{"compound": "bismuth antimonide(11-20)", "space_group": "R3m, no. 160", "system": "6.7 Å film", "method": "rSCAN", "electron affinity [eV]": 4.36}
{"compound": "3R-molybdenum diselenide", "space_group": "R3m, no. 160", "system": "2D form, 2 layers", "method": "rVV10", "remark": "doubtful", "electron affinity [eV]": 4.10}
{"compound": "zinc-blende ZnO(110)", "system": "6.4 Å film", "method": "LDA", "electron affinity [eV]": 4.97, "experimental value": "ZnO (wurtzite, P63mc): electron affinity 4.57 eV (298 K)"}
{"compound": "GeBi2Te4", "space_group": "R3m", "system": "sheet, 1 layer", "method": "r2SCAN+rVV10", "remark": "doubtful", "electron affinity [eV]": 4.16}
{"compound": "Ga2TeSe", "space_group": "P-3m1", "system": "sheet, 4 layers", "method": "PBE+D3(BJ)", "electron affinity [eV]": 4.00}
{"compound": "In2AlAsSb2", "space_group": "Imm2", "system": "(010) surface, 19.8 Å film", "method": "LDA", "electron affinity [eV]": 4.42}
{"compound": "ferruccite (NaBF4)", "space_group": "Cmcm", "system": "(001) surface, 13.8 Å film", "method": "PBE+D3(BJ)", "electron affinity [eV]": 1.29}
{"compound": "GaAlP2(100)", "space_group": "P-4m2, no. 115", "system": "5.8 Å film", "method": "PBE", "electron affinity [eV]": 5.04}
{"compound": "NaCrSe2(11-20)", "space_group": "R-3m, no. 166", "system": "7.4 Å film", "method": "r2SCAN", "electron affinity [eV]": 4.18}
{"compound": "Föppl-structure lithium peroxide(11-20)", "system": "7.9 Å film", "method": "LDA", "electron affinity [eV]": 3.08}
{"compound": "beta-silicon nitride(0001)", "system": "4.4 Å film", "method": "PBE", "electron affinity [eV]": 4.59, "experimental value": "Si3N4 (amorphous): electron affinity 2 eV"}
{"compound": "CsI3", "space_group": "Pnma", "system": "(001) surface, 10.5 Å film", "method": "PBE", "electron affinity [eV]": 4.12}
{"compound": "silver copper sulfide(100)", "space_group": "Cmcm, no. 63", "system": "5.9 Å film", "method": "vdW-DF-C09", "electron affinity [eV]": 3.74}
{"compound": "molybdenum ditelluride", "system": "2D form", "method": "PBEsol", "electron affinity [eV]": 3.74}
{"compound": "Bi2Sb2SeTe5", "space_group": "C2/m, no. 12", "system": "2D form, 2 layers", "method": "PBE+D3(BJ)", "electron affinity [eV]": 4.45}
{"compound": "SnGeSeTe(110)", "space_group": "P4mm, no. 99", "system": "5.9 Å film", "method": "PBE", "electron affinity [eV]": 3.36}
{"compound": "HZO(100)", "space_group": "Pmmn, no. 59", "system": "7.2 Å film", "method": "LDA", "electron affinity [eV]": 2.82}
{"compound": "HfSSe", "space_group": "P3m1, no. 156", "system": "2D form, 1 layer", "method": "LDA", "remark": "doubtful", "electron affinity [eV]": 5.24}
{"compound": "wurtzite cadmium telluride(10-10)", "system": "4.0 Å film", "method": "revPBE", "electron affinity [eV]": 3.44, "experimental value": "CdTe (F-43m): electron affinity 4.28 eV"}
{"compound": "α-aluminium oxide(0001)", "system": "8.7 Å film", "method": "HSE06@PBE", "electron affinity [eV]": 1.42, "experimental value": "Al2O3 (phase not stated): electron affinity 1.92 eV"}
{"compound": "WMoS4", "space_group": "Pmma", "system": "sheet, 2 layers", "method": "LDA", "electron affinity [eV]": 4.23}
{"compound": "Cd2ZnTe3", "space_group": "I-4m2", "system": "(100) surface, 9.1 Å film", "method": "PBE", "electron affinity [eV]": 3.84}
{"compound": "PbFCl-type barium hydride chloride(100)", "system": "4.3 Å film", "method": "PBEsol", "electron affinity [eV]": 1.55}
{"compound": "MoSeTe", "space_group": "P-3m1, no. 164", "system": "2D form, 1 layer", "method": "PBE+D3(BJ)", "remark": "doubtful", "electron affinity [eV]": 4.10}
{"compound": "InAl2AsSb2(100)", "space_group": "I-4m2, no. 119", "system": "8.6 Å film", "method": "LAK", "electron affinity [eV]": 3.91}
{"compound": "hexagonal-diamond germanium(11-20)", "system": "4.0 Å film, hydrogen-capped", "method": "PBEsol", "electron affinity [eV]": 2.71}
{"compound": "cesium sodium indium chloride(110)", "space_group": "Fm-3m, no. 225", "system": "14.8 Å film", "method": "PBE", "electron affinity [eV]": 3.93}
{"compound": "lead monoxide", "space_group": "Pmn2_1, no. 31", "system": "2D form, 2 layers", "method": "LDA", "electron affinity [eV]": 2.98}
{"compound": "Al2PAs(11-20)", "space_group": "R3m, no. 160", "system": "9.9 Å film", "method": "r2SCAN", "electron affinity [eV]": 4.62}
{"compound": "Sc2SeTe2", "system": "sheet", "method": "WC", "electron affinity [eV]": 4.94}
{"compound": "Ga2TeS", "system": "2D form", "method": "LDA", "remark": "doubtful", "electron affinity [eV]": 4.58}
{"compound": "GeSi3(100)", "space_group": "P2/m, no. 10", "system": "19.2 Å film, hydrogen-capped", "method": "optB88-vdW", "electron affinity [eV]": 4.09}